Compound  Symmetry  Case  Method  Remark  Magnetic moment per atom [Bohr magnetons per atom]  expt.
Co-Pt compound CoPt7  I4/mmm  under biaxial strain of +1.6% in the (001) plane  r2SCAN  -  0.48  -
C6H23N3NiO7Te  P-1  -  rMGGAC  -  0.05  -
Co3Zn2B2 (cobalt zinc boride)  Cmmm  ↑↓↑↓ spin stacking of (001) planes  HSE06  doubtful: the cell isn't fully relaxed  0.00  -
C10H22MnN4O16P4  P-1  at 7.5 GPa  r2SCAN+rVV10+SOC  -  0.09  -
CrGaF6 (chromium gallium fluoride)  P3  -  r2SCAN  -  0.38  -
Co-Ni compound Co2Ni7  P-31m  -  PBEsol  -  0.86  -
Co-Cu-Al compound Co2CuAl  P4/mmm  -  LDA  -  0.51  -
NpBr3 (neptunium tribromide)  P6_3/m  under biaxial strain of +0.8% in the (0001) plane  PBEsol  -  1.00  -
CaInVF6  P312  +1% uniaxial strain along [0001]  r2SCAN  -  0.22  -
Ru-Rh-Co compound Ru3Rh2Co2  R-3m  -  BEEF-vdW  -  0.50  -
BiCrCl6  C2  spins up-up-down  HISS  -  0.12  -
ScInGaTiO6  R3  lattice fixed to that of ScInGaCrO6  mBEEF  -  0.10  -
Co-Sn compound Co7Sn  Fm-3m  -  LDA+SOC  -  1.14  -
Fe3Pt2PdNi2  Pmmm  -  optB88-vdW  -  1.38  -
CrCo3Sb4 (chromium cobalt antimonide)  P-3m1  parallel magnetic moments  WC  -  0.39  -
MnIrO4  P2/m  -  LDA  -  0.39  -
V2Cu3Ni3  Pmmm  +1.2% uniaxial strain along [010]  PBEsol  -  0.63  -
Fe3B (triiron boride)  Pnma  ε_[001] = +1.5%, uniaxial  HSE06  -  2.01  -
Mn2IrCo2PdGa2  P-4m2  external pressure of 2 GPa  TASK  -  1.25  -
Mo3Mn5  P4/mmm  -  PBEsol+SOC  doubtful  0.64  -
Tl2CuNiCl6  P-3m1  -  r2SCAN+rVV10  -  0.30  -
KU2Te6  Immm  -  HSE06  -  0.44  -
VSe (vanadium monoselenide)  P6_3/mmc  under biaxial strain of +2% in the (0001) plane  TASK  not the ground state  1.50  -
IrRh2Co2Cu3  Fmmm  -  SOGGA  -  0.61  -
FeCoPtNi  Pmmm  -0.5% biaxial strain in the (001) plane  r2SCAN  -  1.48  unstrained Fe0.25Co0.25Ni0.25Pt0.25 (alloy, Fm-3m): saturation moment per atom = 1.456 μB (50 K, isothermal magnetization curve)
Cu4CoSn2S7 (copper cobalt tin sulfide)  C2  -  optB86b-vdW  not the ground state  0.21  -
Fe2Si  P-3m1  -1.6% uniaxial strain along [0001]  PBEsol  -  0.66  -
Zr4Co3NiSi4 (zirconium cobalt nickel silicide)  I-42m  under biaxial strain of +1.5% in the (001) plane  r2SCAN  -  0.25  -
Co-Ir-Al compound CoIrAl  F-43m  spin spiral, turn angle 120°  PBEsol  -  0.00  -
Fe7Si2O12  C2/c  -  HSE06  -  1.43  -
MgRhF6 (magnesium rhodium fluoride)  R-3  -  mBEEF  -  0.12  -
Ru-Ni-Ag-Cu compound RuNi2AgCu4  R-3m  -  r2SCAN  -  0.29  -